Simulation summary

* Fe4CoNiSn6 [Immm]: PBEsol+DMFT largest persistent d-electron local moment in the paramagnet 1.160 μ_B, largest instantaneous d-electron local moment 1.997 μ_B, QP mass enhancement 2.859
* CaYCu2Ge2 [P-3m1], (11-20) surface, 8.4 Å film: r2SCAN+SOC work function φ 3.9 eV
* tetragonal CoFe3 [P4/nmm, no. 129], neutral Co vacancy defect (VCo), cell size N_atoms = 32: DFT (r2SCAN) average outward displacement of the defect's nearest neighbors -0.075 angstrom, largest displacement of a host atom 0.079 angstrom
* rhombohedral ZrIn2I6 [R-3, no. 148], two-dimensional structure, thickness of 2 layers: HISS E_vac − E_CBM 3.9 eV
* CaTaGe [P4/nmm]: DFT (PBEsol) average volume per atom 21 Å³/atom
* (0001) hexagonal Ga2Au2Sb surface [P63/mmc, no. 194], 6.4 Å thick layer: DFT (r2SCAN) work function φ 4.3 eV
* cubic YCa6Se8 [Fm-3m, no. 225]: r2SCAN+D3(BJ)-ATM DOS within ~0.4 eV of E_F 0.392 states/eV per atom
* (110) tetragonal ordered ScAs0.5Sb0.5 surface [P4/mmm, no. 123], 11.2 Å thick layer: rMS-RPBEl work function φ 4.2 eV
* TaW [P-1]: DFT (r2SCAN) E_f -0.1 eV/atom
* orthorhombic MoI3 [Pmmn, no. 59], Se substitutional on I (SeI) (site 2 of 4), 1 out of 24: rVV10 net spin magnetic moment per cell 1 μ_B
* LiFePb2O6 [R3], neutral Pb vacancy (site 2 of 2), 40-atom cell, from the pure elements: optB88-vdW (remark: doubtful: it includes the strain energy of another functional's geometry) defect formation enthalpy ΔH_f 3.8 eV
* U2AsN2 [P-3m1]: hybrid DFT (HSE06) DOS within ~0.2 eV of E_F 0.295 states/eV per atom, spin polarization near E_F 99.99 %, max. atomic spin moment m_s 1.279 μ_B [measured: ordered moment 1.6 μB (for U, 4 K, neutron diffraction)]
* (100) tetragonal Sn2AuPdSr surface [P4/nmm, no. 129], 9.3 Å thick layer: r2SCAN+SOC work function φ 4.0 eV
* CdSiSbAs [I212121]: HSE12 electron effective mass 0.09 m_0
* tetragonal InZn3Pd4La2 [P-4m2, no. 115], neutral native La interstitial (La_i), 30-atom supercell, referenced to the pure elements: DFT (PBEsol) (remark: doubtful: the cell's symmetry or starting geometry may have kept it from a lower structure) defect formation enthalpy ΔH_f 2.6 eV
* RbC2O2 [P-1], Si substituting for C, 1 in 12: DFT-LDA (remark: doubtful: it includes the strain energy of another functional's geometry) substitution energy 0.0 eV